| compound | space group | case | method | remark | result | measured |
|---|---|---|---|---|---|---|
| Mg$_{4}$LaIr$_{2}$ | No. 136 | (100) surface plane, t$_{film}$ = 8.4 Å | HSE | - | density of electronic states g(E) within roughly 0.2 eV on either side of the Fermi level 0.227 states/eV per atom | - |
| CoPt$_{2}$Ni$_{4}$ | No. 12 | (110) surface plane, t$_{film}$ = 10.0 Å | GGA-PBEsol | - | specific surface energy 2.7 J/m^2 | - |
| Ca3PbGe2O8 | C2 | - | GGA-PBEsol | - | crystal density 4.961 g/cm^3; nearest-neighbor distance averaged over all atoms 1.938 Å; lattice parameter a 6.376 Å; lattice constant b 10.11 Å; unit-cell edge length c 6.997 Å; β (conventional cell) 116.9 ° | - |
| breathing pyrochlore CuInCr$_{4}$S$_{8}$ | - | Cl substitutional on S (next to 3 Cr and 1 In), 1/16 substitution | r²SCAN | doubtful: the moment doesn't fit the electron count, so bands are partly filled on this k-mesh | calculated max. energy gap near E$_{F}$ 0.357 eV; calculated energy gap between occupied and unoccupied states 0.000 eV | - |
| Mo$_{4}$C$_{3}$Si | No. 25 | - | r²SCAN+SOC | - | density of electronic states g(E) within roughly 0.4 eV on either side of the Fermi level 0.343 states/eV per atom | - |
| La5IrGa2 | Pbam | (010) surface, 6.0 Å film | r²SCAN+SOC | - | WF 2.6 eV | - |
| Rh$_{2}$Te | No. 157 | neutral Te on the Rh site (4-fold site), 27 atoms/cell | r²SCAN+SOC | doubtful: a label or description may not fit the structure that was computed | density of electronic states g(E) within roughly 0.4 eV on either side of the Fermi level 0.438 states/eV per atom | - |
| La2HFCl4 | C2/m | - | HSE06+D3 | - | enthalpy of mixing ΔH$_{mix}$ from the P63/mmc end members LaHCl$_{2}$ and LaFCl$_{2}$ 2.332 meV/atom | - |
| ZrRuPdGa | No. 119 | (100) surface plane, t$_{film}$ = 8.4 Å | r²SCAN+D3(BJ)-ATM | - | specific surface energy 2.1 J/m^2 | - |
| Ba$_{3}$IrO$_{6}$ | No. 12 | (010) surface plane, t$_{film}$ = 6.0 Å | r²SCAN | not the ground state | nearest-neighbor distance averaged over all atoms 2.116 Å; film thickness measured between the outermost atomic centers 4.738 Å; minimum interatomic distance 1.859 Å | - |
| ordered BiSbSe$_{0.5}$Te$_{2.5}$ | No. 10 | - | r²SCAN+D3(BJ) | - | crystal density 6.959 g/cm^3; nearest-neighbor distance averaged over all atoms 3.025 Å; lattice parameter a 7.431 Å; lattice constant b 4.293 Å; unit-cell edge length c 10.61 Å; β (conventional cell) 103.5 ° | - |
| RbAgHgSe$_{2}$ | No. 12 | (010) surface plane, t$_{film}$ = 4.4 Å | r²SCAN | - | VBM depth below vacuum 5.1 eV | - |
| BaInVF$_{6}$ | No. 156 | - | WC | - | maximum spin magnetic moment on a single atom 1.788 μB | - |
| ZnAlPS | - | (11$\bar{2}$0) slab, thickness ≈ 13 Å, indices referred to the ordered cell, Sb substituted for the outermost P | GGA-PBEsol | - | calculated VBM–CBM gap 1.5 eV | - |
| Y$_{5}$Ge$_{3}$ | No. 193 | La substitutional on Y (8-fold site), 1/20 substitution | PET-OMAD-S (machine-learned potential) | - | substitution energy 0.7 eV | - |
| CaPtGa$_{2}$ | - | (010) slab, roughly 10 angstroms thick | PBEsol+SOC | - | density of electronic states g(E) within roughly 0.2 eV on either side of the Fermi level 0.491 states/eV per atom | - |
| BaZrAs$_{2}$O$_{8}$ | No. 12 | Ge substitutional on As, 1/8 substitution | B3LYP | - | calculated max. energy gap near E$_{F}$ 3.548 eV; calculated energy gap between occupied and unoccupied states 2.613 eV; total magnetization of the cell 1 μB; maximum spin magnetic moment on a single atom 0.778 μB | - |
| MnFe$_{3}$PtPd | No. 25 | (110) surface plane, t$_{film}$ = 6.4 Å | GGA-PBEsol | - | WF 4.9 eV | - |
| ordered W$_{0.75}$Mo$_{0.25}$Ge$_{0.5}$Si$_{1.5}$ | No. 6 | neutral missing Si atom (next to 4 Ge, 1 Mo, 1 Si and 4 W), 24 atoms/cell | GGA-PBEsol | - | density of electronic states g(E) within roughly 0.4 eV on either side of the Fermi level 0.377 states/eV per atom | - |
| Ba3Au | Cmcm | - | r²SCAN | - | lattice parameter a 4.408 Å; lattice constant b 15.12 Å; unit-cell edge length c 11.80 Å | - |
| NaAgN$_{2}$O$_{4}$ | No. 43 | (100) surface plane, t$_{film}$ = 9.6 Å | HSE | - | calculated VBM–CBM gap 3.7 eV | - |
| Mg$_{5}$Ga$_{2}$ | No. 15 | (001) surface plane, t$_{film}$ = 6.8 Å | DFT-LDA | - | density of electronic states g(E) within roughly 0.2 eV on either side of the Fermi level 0.363 states/eV per atom | - |
| CuAs$_{2}$Se | No. 156 | ultrathin sheet, number of layers: 1 | DFT-LDA | - | energy of cleavage 0.8 J/m^2 | - |
| monoclinic InNbO$_{4}$ | - | - | B3LYP | - | calculated max. energy gap near E$_{F}$ 5.163 eV; calculated energy gap between occupied and unoccupied states 5.163 eV | - |
| LiO | No. 187 | - | WC | - | volume per atom 8 Å^3/atom | LiO (P63/mmc): volume 8.47 Å³/atom (diffraction) |
| PtBi2Se | R-3m | Cl substituting for Se, 1 in 7 | r²SCAN | - | density of electronic states g(E) within roughly 0.4 eV on either side of the Fermi level 0.475 states/eV per atom | - |
| NaCl-type GaTe | - | In substitutional on Ga, 1/27 substitution | r²SCAN | doubtful | substitution energy -0.3 eV | - |
| BaCuAg$_{2}$In | No. 107 | - | r²SCAN | doubtful: the cell and its end members may not have kept one structure | enthalpy of mixing ΔH$_{mix}$ from the I4mm end members BaAg$_{3}$In and BaCu$_{3}$In 13.00 meV/atom | - |
| SrAg2Al3 | P6/mmm | Zn substituting for Ag, 1 in 12 | GGA-PBEsol | - | substitution energy 0.2 eV | - |
| Sr$_{4}$IrO$_{6}$ | No. 167 | Ag substitutional on Ir, 1/4 substitution | GGA-PBEsol | - | substitution energy 2.5 eV | - |
| TiMnIrZn | No. 216 | - | GGA-PBEsol | - | density of electronic states g(E) within roughly 0.2 eV on either side of the Fermi level 1.030 states/eV per atom; average band velocity magnitude at E$_{F}$ 1.614 10⁵ m/s; DOS spin polarization near E$_{F}$ -87.63 %; polycrystalline shear modulus in the Voigt-Reuss-Hill approximation 73.24 GPa; E$_{Hill}$ 195.5 GPa; elastic constant C$_{11}$ 241.2 GPa | - |
| NiAg$_{2}$Al$_{4}$ | No. 107 | neutral missing Al atom (next to 4 Ni), 35 atoms/cell | HSE | - | density of electronic states g(E) within roughly 0.4 eV on either side of the Fermi level 0.318 states/eV per atom | - |